- In5AlP4Sb2 (space group P3m1), on the lattice of In5AlAs4Sb2: PBEsol theoretical band gap 0.00 eV
- TiRh4ZnCdAl (space group P4mm), +2% uniaxial strain along [001]: r2SCAN theoretical band gap 0.00 eV
- Ta6Mo (space group I4/mmm), -4.5% biaxial strain in the (110) plane: PET-OMat-S (machine-learned potential) atomic volume 17.2 Å³/atom
- Sc4SnAsTe2 (space group P2/m), on the lattice of Sc4GeAsTe2: PET-OMat-S (machine-learned potential) K_0 79 GPa
- Sn2S3Se (space group Pm): rev-vdW-DF2 (remark: doubtful: it relaxed to a cell whose proportions differ from the given one's by over 8%) theoretical band gap 0.86 eV
- MnFe2Co4Pt2 (space group P3m1), +2% biaxial strain in the (0001) plane: MACE-MPA-0 (machine-learned potential) atomic volume 13.1 Å³/atom
- InGaAlAs3 (space group P3m1): PET-MAD-S 1.6 (machine-learned potential) Voigt–Reuss–Hill shear modulus 33.42 GPa, polycrystalline Young's modulus (Hill) 84.96 GPa, c11 111.7 GPa, c12 38.73 GPa, c13 33.12 GPa, c33 123.9 GPa
- CoFe2Si (space group Fm-3m): OFR2 total magnetic moment per atom 1.22 μB/atom; vs measured: saturation moment per atom = 1.3 μB (polycrystal, 1.8 K, SQUID saturation magnetization)
- Y4Co4InGa (space group C2), spins ferromagnetic: r2SCAN average DOS within approximately ±0.2 eV of the Fermi level 0.737 states/eV per atom, DOS spin polarization near E_F -19.82 %, highest spin moment of any atom 1.015 μB
- paraelectric thiourea (CH4N2S): HSE06+D3 theoretical lowest direct bandgap 4.642 eV
- Cr4SnS8 (space group F-43m), spins up-up-down-down: HSEsol total magnetic moment per atom 0.00 μB/atom
- Fe5CoNi6 (space group Immm): PBEsol+DMFT largest screened d-shell local moment in the paramagnetic phase 2.321 μB, largest instantaneous d-shell magnetic moment 2.631 μB
- LiNbIrAl (space group P-43m): PBEsol formation energy -0.35 eV/atom
- Ti3NbAl2 (space group P4/mmm): LDA theoretical band gap 0.00 eV
- Fe3As (space group P63/mmc): PBEsol formation energy -0.02 eV/atom
- MnGa2Se4 (space group I-4), +1% uniaxial strain along [001], other dimensions held: HSE06 total magnetic moment per atom 0.71 μB/atom
- TaIrCuAl5 (space group P3m1): PET-OMat-S (machine-learned potential) formation energy -0.32 eV/atom
- YAgSeTe (space group R-3m), on the lattice of LaAgSeTe: PBEsol mean nearest-neighbour (NN) spacing 2.835 Å, average of the 7 shortest interatomic distances from the Y site 3.083 Å
- Co2Ni2GeSi (space group P4mm): HSE06 (remark: doubtful) formation energy -0.22 eV/atom
- Lu2NbVO8 (space group C2), at 1.5 GPa: PBEsol d_max from Lu to its first coordination shell 2.395 Å, volume change -1.018 %
- BaSrScRuO6 (space group F-43m): HSE06 (remark: not the ground state) theoretical band gap 1.87 eV
- Be3HgS4 (space group P-43m): HSE06 theoretical lowest direct bandgap 3.429 eV, reciprocal of the direction-averaged inverse hole effective mass 0.515 m0, Voigt–Reuss–Hill shear modulus 43.03 GPa, polycrystalline Young's modulus (Hill) 110.8 GPa, c11 130.9 GPa, c12 64.67 GPa
- Mg4Pb (space group P-3m1): HSE06 theoretical band gap 0.00 eV
- Pb2CSn (space group Ama2): GAM average DOS within approximately ±0.2 eV of the Fermi level 0.325 states/eV per atom